Compound; Space group; Case; Functional; Remark; Result; experimental value
CaIrO3-type magnesium metasilicate; -; uniaxial strain ∥ [010]: +1%; DFT-PBEsol; without LO-TO splitting; maximum zone-center phonon frequency (no LO-TO splitting) 805 cm⁻¹; unstrained MgSiO3 (R-3): highest zone-centre phonon 802 cm⁻¹ (powder, 293 K, Raman spectroscopy)
monoclinic Y6Ge3Se2S; C2/m; +1.5% biaxial (001) strain at constant perpendicular cell length; DFT-HSE06; -; theoretical band-gap energy 0.00 eV; -